First-principles data

Crystal	Symmetry	measured	Functional	Cell volume per atom [Å3/atom]
monoclinic C3 Li1 N3 Na2 O3	Cm	-	DFT-PBE	14
Co3CuAg2Sn2	Pmm2	-	PET-OMat-S (machine-learned potential)	15
trigonal As2 In3 P1	P3m1	-	DFT-PBEsol	27
rhombohedral Al1 In3 N1 Sb3	R3m	-	DFT (LDA)	26
β-GaN	-	GaN (P63mc): volume = 11.52 Å³/atom (diffraction)	CHGNet 0.3.0 (machine-learned potential)	12
CuAu-I Ga0.5Al0.5As	-	-	DFT (r2SCAN)	23
monoclinic Al1 Ga2 In3 P2 Sb4	C2	-	PET-MAD-S 1.6 (machine-learned potential)	29
monoclinic Pt2 S1 Se5 Sn1	Cm	-	PBE+D3(BJ)	21
orthorhombic B2 Cr1 W1	Amm2	-	DFT-PBE	9
tetragonal Ni1 Si4 Ti1	P4/mmm	-	DFT-PBEsol	14
orthorhombic ordered Sn0.25Si0.75O2	Immm	-	SevenNet-l3i5 (machine-learned potential)	9
PdNiGe2	P21/m	-	DFT-PBE	15
rhombohedral Co1 Ni2 Ru1 Si8	R-3m	-	PET-OMat-S (machine-learned potential)	14
triclinic In1 Se1	P-1	-	PBE+D3(BJ)	26
monoclinic Al1 As3 Ga5 N2 P1	Pm	-	PET-MAD-S 1.6 (machine-learned potential)	18
monoclinic As2 Ga5 N2 P1	Cm	-	SevenNet-l3i5 (machine-learned potential)	18
NbNO	I41md	NbNO (P21/c): volume = 10.65 Å³/atom (diffraction)	PET-MAD-S 1.6+D3(BJ) (machine-learned potential)	13
monoclinic Al1 Ga1 Ni4 Re2	C2/m	-	PET-OMat-S (machine-learned potential)	13
In2SeS	R3m	-	PET-MAD-S 1.6+D3(BJ) (machine-learned potential)	28
monoclinic Al1 Ga1 N3 Y1	Cm	-	DFT (r2SCAN)	13
Al6P3Sb2As	Pm	-	DFT (r2SCAN)	24
trigonal C1 Mg2 O1 Sr1	P3m1	-	DFT-PBEsol	15
beta-quartz GeO2	P6222	GeO2 (P42/mnm): volume = 9.22 Å³/atom (diffraction)	DFT (r2SCAN)	16
monoclinic In1 Sn1	C2/m	-	PET-OMAD-S (machine-learned potential)	26